First-principles data

Within PBE+D3, the (11-20) surface of HgCd2S2Se [P3m1] (6.3 Å film) (remark: doubtful: it includes the strain energy of another functional's geometry) is found to have a surface energy of 0.49 J/m².
Within PBE, ScAuGe [F-43m] is found to have a lattice constant a of 6.283 Å, a density of 8.425 g/cm³, a mean distance to the nearest neighbour of 2.720 Å and a shortest distance between two atoms of 2.720 Å.
Within PBE, ordered Si0.5Ge0.5O2 [Cmmm] is found to have a volume of 8.9 Å³ per atom.
Within PBEsol, Te substituting for Sb in In3AsSb2 [Cm] (under +2.25% of biaxial strain in the (001) plane, 1 in 10) is found to have a lattice constant a of 7.755 Å, a lattice constant b of 13.84 Å, a lattice constant c of 4.615 Å, a mean distance from the doped site to its 4 nearest neighbours of 2.941 Å and a change in volume per atom of 0.740 %.
the Fe2CoNi (110) surface [P4/mmm] (4.1 Å slab) was studied in WC, where its density of states within about 0.2 eV of the Fermi level equals 0.729 states/eV per atom, its spin polarisation near the Fermi level equals -60.43 % and its largest spin moment on one atom equals 2.985 μB.
A neutral vacant Ga site (site 1 of 2) in γ-gallium(II) selenide [R3m] (Se-rich chemical potentials, 28 atoms per supercell, biaxial ε∥ = +2% in (0001)) was studied in revPBE+D3(BJ) (remark: doubtful: it includes the strain energy of another functional's geometry), where its defect formation energy equals 1.76 eV.
Within rev-vdW-DF2, a 2D sheet of PbSnI6 [R3] (2L) is found to have an electron affinity of 5.59 eV.
Within PBE+D3(BJ), a sheet of CrBr2 [C2/m] (4 layers) (remark: not the ground state) is found to have a largest spin moment on one atom of 3.478 μB.
Zn4SnGeSi2O12 [R3] was studied in PBEsol (remark: doubtful), where its hole mass (harmonic mean over directions) equals 2.931 m_e.
Within SevenNet-0 (machine-learned potential), a neutral O interstitial in InGaO3 [R3c] (40-atom simulation cell, with respect to the elemental phases) is found to have a defect formation energy of 2.08 eV.
The (11-20) surface of ScGaO3 [R3c] (10.3 Å film) was studied in r2SCAN, where its ionization potential equals 7.24 eV.
Within HSE06@PBE, the InGa2As3 (100) surface [Imm2] (6.1 Å slab) is found to have a calculated smallest direct gap of 1.314 eV.
Within MACE-MPA-0+D3(BJ) (machine-learned potential), In4GaSb3As2 [Cm] is found to have a bulk modulus of 49 GPa.
A 2D sheet of ordered W0.5Mo0.5S2 [Pmmn] (2L) was studied in HSE06@PBE, where its calculated smallest direct gap equals 2.166 eV. As measured, bulk W0.5Mo0.5S2 (alloy, 2H, P63/mmc) has a smallest direct gap of 1.94 eV (80 K, reflectance spectroscopy).
Mg on the Si site (site 4 of 4) in ordered Ge0.2Si0.8 [R-3m] (4.17% Mg doping) was studied in PBEsol (remark: doubtful: the moment doesn't fit the electron count, so bands are partly filled on this k-mesh), where its net spin moment of the cell equals 0.744 μB and its largest spin moment on one atom equals 0.047 μB.
Cd3Br2Cl4 [P-1] was studied in PBE+D3(BJ), where its density equals 4.424 g/cm³, its mean distance to the nearest neighbour equals 2.678 Å, its lattice constant a equals 6.493 Å, its lattice constant b equals 6.751 Å, its lattice constant c equals 6.757 Å and its mean distance from Cl to its 3 nearest neighbours equals 2.664 Å.
The (11-20) surface of CaBe2As2 [P-3m1] (11.4 Å film) was studied in LDA, where its surface energy equals 0.86 J/m².
ordered W0.75Mo0.25Si2 [Cmmm] was studied in PW91 (remark: doubtful: it includes the strain energy of another functional's geometry), where its energy of formation equals -0.33 eV per atom.
Within PBE+D3(BJ), WHfMoReSe8 [Pmm2] is found to have a density of states within about 0.4 eV of the Fermi level of 0.436 states/eV per atom, a spin polarisation near the Fermi level of 3.04 % and an energy of mixing from WMo2ReSe8 and WHf2ReSe8 in the Pmm2 structure of 39.36 meV/atom.
Within AM05, a neutral Nb-on-Ta antisite in ordered Ta0.5Nb0.5C [Pmma] (32-atom simulation cell, with respect to the elemental phases) (remark: doubtful: it includes the strain energy of another functional's geometry) is found to have a defect formation energy of 0.11 eV.
Within PBEsol, a neutral vacant Al site in ordered Ga0.5Al0.5P [P-4m2] (simulation box of 32 atoms) (remark: doubtful: the moment doesn't fit the electron count, so bands are partly filled on this k-mesh) is found to have a net spin moment of the cell of 1.889 μB and a largest spin moment on one atom of 0.160 μB.
Fe on the Ga site (site 2 of 2) in In2Ga2As3Sb [R3m] (site fraction 1/8) was studied in PBEsol (remark: doubtful), where its substitution energy equals 1.79 eV.
Pt10TlInAsP [Pmm2] was studied in PBEsol, where its mean distance from In to its 12 nearest neighbours equals 2.844 Å.
Within WC, a (100)-oriented slab of titanium monosilicide (thickness of about 7 Å, with substitution of the outermost Ti by Zr) is found to have a calculated band gap of 0.00 eV.